Simulation summary

monoclinic BiPd$_{6}$Te$_{3}$ (space group C2/m)
functional: r2SCAN
cell volume per atom: 20.1 A^3/atom

triclinic C$_{6}$NaSn (space group P-1)
functional: r2SCAN+rVV10
cell volume per atom: 13.8 A^3/atom

hexagonal RhSb$_{3}$Zr$_{5}$ (space group P6$_{3}$/mcm)
functional: PBE
cell volume per atom: 21.3 A^3/atom

Rb3ZnP2H (space group Cm)
functional: r2SCAN
cell volume per atom: 36.7 A^3/atom

tetragonal Cs$_{4}$F$_{11}$Fe$_{2}$Rb$_{3}$ (space group I4mm)
functional: r2SCAN+U
cell volume per atom: 20.7 A^3/atom

tetragonal Co$_{5}$Ni$_{3}$ (space group P4/mmm)
functional: r2SCAN
cell volume per atom: 10.7 A^3/atom

hexagonal BePtSc (space group P6$_{3}$/mmc)
functional: r2SCAN
cell volume per atom: 15.5 A^3/atom

tetragonal P$_{2}$Ru$_{2}$Th (space group I4/mmm)
functional: r2SCAN
cell volume per atom: 17.0 A^3/atom

tetragonal F$_{6}$Mn$_{2}$V (space group P4$_{2}$/mnm)
functional: r2SCAN+U+rVV10
cell volume per atom: 12.8 A^3/atom

orthorhombic CdCsTbTe$_{3}$ (space group Cmcm)
functional: r2SCAN
cell volume per atom: 38.5 A^3/atom
experimental value: volume = 37.03 Å³/atom (293 K, diffraction)

cubic BEuIr$_{3}$ (space group Fd-3m)
functional: r2SCAN
cell volume per atom: 17.4 A^3/atom

orthorhombic CsRbS (space group Pnma)
functional: r2SCAN+rVV10
cell volume per atom: 36.3 A^3/atom